Calculated properties

With PBE, we obtain for LuTaO4 in P2/c a volume of 12.4 Å³/atom. Measurements on LuTaO4 (P2/c) find a volume of 11.92 Å³/atom (diffraction).

With MACE-MPA-0 (machine-learned potential), we obtain for LaBiAl2O6 in P-3m1 a volume of 13.4 Å³/atom.

Calculations on orthorhombic MgZnO₂ in Pmmn (under uniaxial strain of +3.6% in the [001] direction) with r2SCAN yield a volume of 9.7 Å³/atom.

Calculations on tetragonal ZnSnO₂ in I4mm with PBEsol yield a volume of 15.9 Å³/atom.

Calculations on cubic NiO (nickel oxide) in Fm-3m with r2SCAN (remark: not the ground state; doubtful) yield a volume of 9.2 Å³/atom. In the lab, NiO (Fm-3m) shows a volume of 9.08 Å³/atom (diffraction).

With PBE, we obtain for monoclinic BaNCSCl in P2₁/m (under uniaxial strain of -1.5% in the [010] direction) a volume of 24.2 Å³/atom. Experimentally, unstrained BaNCSCl (P21/m) has a volume of 23.32 Å³/atom (diffraction).

Calculations on orthorhombic Al₂B₂N₃P in Pmm2 (under an applied pressure of 2 GPa) with rev-vdW-DF2 yield a volume of 11.9 Å³/atom.

Calculations on cubic GaAl₃N₄ in P-43m (+1.6% equibiaxial strain in (001)) with PET-OMat-S (machine-learned potential) yield a volume of 11.1 Å³/atom.